Benchmark for MgCd(NO2)4·2H2O (C2/c)

Volume: calculated: r2SCAN 11.79 Å³/atom | measured: 11.95 Å³/atom (diffraction)